Crystal & Space group & System & Method & Remark & Result & experimental value \\
\hline
Mo & - & -1.6% biaxial strain in the (001) plane & DFT (PBEsol) & - & V/N 15.0 Å^3/atom & unstrained Mo (Im-3m): volume = 15.58 Å³/atom (diffraction) \\
ordered Ta$_{0.5}$Nb$_{0.5}$N & #164 & - & PET-MAD-S 1.6 (machine-learned potential) & without LO-TO splitting & highest optical phonon frequency at Γ 668 cm⁻¹ & - \\
AlAg & #123 & - & r2SCAN meta-GGA & - & V/N 16.5 Å^3/atom & AlAg (R-3m): volume = 17.18 Å³/atom (diffraction) \\
zinc-blende BP & - & -3% uniaxial strain along [111] & DFT (PBEsol) & - & bulk modulus B$_{0}$ 185 GPa & unstrained BP (zinc blende, F-43m): bulk modulus = 173 GPa (elastic measurements) \\
ordered Sn$_{0.5}$Ge$_{0.5}$O$_{2}$ & #65 & - & MS2 & - & directionally averaged hole effective mass (harmonic mean) 1.368 m_0 & - \\
fluorite CdF2 & Fm-3m & - & optB88-vdW & - & theoretical E$_{g}$ (direct) 3.457 eV & smallest direct gap = 8.7 eV \\
wolframite-type ScTaO$_{4}$ & #13 & - & DFT (PBEsol) & - & density ρ 6.917 g cm⁻³; average distance from each atom to its closest neighbor 1.955 Å; cell parameter a 4.804 Å; b-axis length 5.679 Å; lattice constant c 5.104 Å; lattice angle β of the conventional cell 91.44 degrees & - \\
ordered In$_{0.5}$Al$_{0.5}$P$_{0.5}$As$_{0.5}$ & #25 & -0.5% biaxial strain in the (001) plane & RPBE & - & directionally averaged hole effective mass (harmonic mean) 0.168 m_0; strain-induced change in total energy 0.382 meV atom⁻¹; mean in-plane stress (negative in compression) -0.477 GPa & - \\
CsCl-type PdCa & #221 & - & DFT (PBEsol) & - & bulk modulus B$_{0}$ 63 GPa & - \\
Nb & - & -1% uniaxial strain along [110] & GFN1-xTB (tight binding) & - & strain-induced change in total energy 0.395 meV atom⁻¹; uniaxial stress (+ tensile, − compressive) -1.008 GPa & - \\
B2 AlIr & #221 & - & LAK & doubtful & electronic density of states near the Fermi level (within about 0.2 eV) 0.200 states/eV per atom; average Fermi velocity 3.619 10⁵ m/s & - \\
rock-salt CaO & Fm-3m & - & DFT (PBEsol) & - & average lattice thermal conductivity at room temperature 25.78 W/(m K); average κ$_{L}$ at room temperature (isotopically pure) 26.82 W/(m K) & thermal conductivity = 30 W/(m K) (300 K) \\
Sc$_{2}$InN$_{3}$ & #139 & -0.75% biaxial strain in the (001) plane & DFT (PBEsol) & - & theoretical bandgap energy 0.42 eV & - \\
cubic BaF$_{2}$ & - & at 10 GPa & DFT (PBEsol) & - & V/N 17.3 Å^3/atom & BaF2 (Fm-3m) at ambient pressure: volume = 19.86 Å³/atom (diffraction) \\
alpha-Sn & #227 & - & DFT (PBE) & without LO-TO splitting & highest optical phonon frequency at Γ 180 cm⁻¹ & Sn (diamond cubic (alpha-Sn), Fd-3m): highest zone-centre phonon = 198 cm⁻¹ (film, 300 K, Raman spectroscopy) \\
MoCoAgCu & I-4m2 & on the lattice of MoCoNiCu & DFT (PBE) & - & theoretical bandgap energy 0.00 eV & - \\
W & - & +2% biaxial strain in the (111) plane, other dimensions held & DFT (PBEsol) & - & in-plane ρλ product 8.680 10⁻¹⁶ Ω m²; ρ × λ parallel to the c axis 8.483 10⁻¹⁶ Ω m²; strain-induced change in total energy 27.87 meV atom⁻¹; mean in-plane stress (negative in compression) 13.51 GPa & - \\
stishovite (SiO$_{2}$) & - & - & DFT (PBEsol) & - & bulk modulus B$_{0}$ 294 GPa & bulk modulus = 308 GPa (Brillouin scattering) \\
rock-salt CdTe & - & - & DFT (PBEsol) & - & electronic density of states near the Fermi level (within about 0.2 eV) 0.438 states/eV per atom; average Fermi velocity 5.802 10⁵ m/s; isotropic shear modulus μ (Hill approximation) 21.76 GPa; VRH Young's modulus 57.85 GPa; Poisson's ratio (Voigt–Reuss–Hill average) 0.329; aggregate compressional wave velocity V$_{P}$ 3.410 km/s & CdTe (F-43m): shear modulus = 14.2 GPa; CdTe (zincblende, F-43m): Young's modulus = 37 GPa, Poisson's ratio = 0.41, longitudinal speed of sound = 3.4 km/s (300 K) \\
fluorite-type PtGa$_{2}$ & - & +1.12% shear strain between [110] and [001] & DFT (PBE) & - & lowest zone-center optical phonon frequency (negative if imaginary) 154.1 cm⁻¹ & - \\
LaAgSb$_{2}$ & #129 & - & LAK & doubtful & electronic density of states near the Fermi level (within about 0.2 eV) 0.231 states/eV per atom & - \\
AlB2-type NbB$_{2}$ & #191 & +2% biaxial strain in the (11-20) plane, other dimensions held & CHGNet 0.3.0 (machine-learned potential) & - & lowest zone-center optical phonon frequency (negative if imaginary) -217.9 cm⁻¹ & - \\
inverse perovskite Sr$_{3}$NSb & - & at 2 GPa & DFT (PBEsol) & - & V/N 26.1 Å^3/atom & - \\
YNiSb & #216 & -1.5% uniaxial strain along [001] & PET-OMat-S (machine-learned potential) & - & strain-induced change in total energy 2.777 meV atom⁻¹; uniaxial stress (+ tensile, − compressive) -2.778 GPa & - \\